Computed values

tetragonal LaTa$_2$Ge$_2$C in P4/mmm, no. 123 by PET-MAD-S 1.6 (machine-learned potential) -> volume 17.9 Å³ per atom
trigonal VReMoO$_8$ in P3m1, no. 156 by r2SCAN+rVV10 -> volume 14.6 Å³ per atom
YCuBC in P4/nmm by LDA -> volume 11.9 Å³ per atom
orthorhombic WSSe in Pmma, no. 51 by r2SCAN+D3(BJ) -> volume 19.3 Å³ per atom
monoclinic InGa$_3$Al$_4$As$_8$ in C2, no. 5 by HSE06 -> volume 23.5 Å³ per atom
monoclinic YAu$_3$Ga$_2$ in C2/m, no. 12 by r2SCAN -> volume 18.9 Å³ per atom
tetragonal Sr$_2$MnO$_3$F in P4/nmm, no. 129 by MACE-MPA-0 (machine-learned potential) (remark: not the ground state) -> volume 14.5 Å³ per atom
Cu3Au-type NbIr$_3$ by HSE06 -> volume 14.6 Å³ per atom; vs observed: volume = 14.75 Å³/atom (diffraction)
tetragonal VCrPt$_2$ in P4/mmm, no. 123 by r2SCAN (remark: doubtful) -> volume 14.3 Å³ per atom
rhombohedral lanthanum(III) oxide in R$\bar{3}$c, no. 167 by PBEsol -> volume 17.2 Å³ per atom; vs observed: La2O3 (Ia-3): volume = 18.62 Å³/atom (diffraction)
tetragonal Cs$_2$CaF$_4$ in I4/mmm, no. 139 by SevenNet-l3i5 (machine-learned potential) -> volume 22.3 Å³ per atom
monoclinic CaOCl in C2/m, no. 12 by HSE06+D3 -> volume 19.9 Å³ per atom
ε-tungsten semicarbide by r2SCAN -> volume 12.5 Å³ per atom
IrNi5Cu2 in Immm by PBEsol -> volume 11.1 Å³ per atom
Zn4Si3GeO12 in Cm by PBEsol -> volume 12.7 Å³ per atom
Y3RhAlIn2Ge2 in Ama2 by r2SCAN+rVV10 -> volume 20.9 Å³ per atom